First-principles data

1. BaSiF6 (R-3m): PET-MAD-S 1.6 (machine-learned potential) V/N 13 A^3/atom; vs experiment: volume = 13.08 Å³/atom (diffraction)
2. SbTe₅ (P2/m, No. 10): hybrid DFT (HSE06) V/N 33 A^3/atom
3. LaMgNO (Pmc2₁, No. 26): BEEF-vdW V/N 17 A^3/atom
4. Ni2Ga2Al (P-3m1), -1% biaxial strain in the (0001) plane: DFT-PBEsol V/N 13 A^3/atom
5. ClHRb₂ (P4/mmm, No. 123): DFT-PBEsol V/N 32 A^3/atom
6. BaOSnSr₂ (P4/mmm, No. 123): hybrid DFT (HSE06) V/N 29 A^3/atom
7. NaLiMgSe2 (P3m1): DFT (r2SCAN) V/N 22 A^3/atom
8. AgCaGe₂Pt (I-4m2, No. 119): PET-OMAD-S (machine-learned potential) V/N 19 A^3/atom
9. CaInLiSc (F-43m, No. 216): DFT-PBEsol V/N 24 A^3/atom
10. BGa₃N₃P (P3m1, No. 156): PET-OMat-S (machine-learned potential) V/N 12 A^3/atom
11. LiScSe₄Zn₂ (I-42m, No. 121), at 1 gigapascals: PBEsol0 V/N 23 A^3/atom
12. NiSn (Pm-3m, No. 221): DFT (r2SCAN) V/N 16 A^3/atom; vs experiment: NiSn (P63/mmc): volume = 18.18 Å³/atom (diffraction)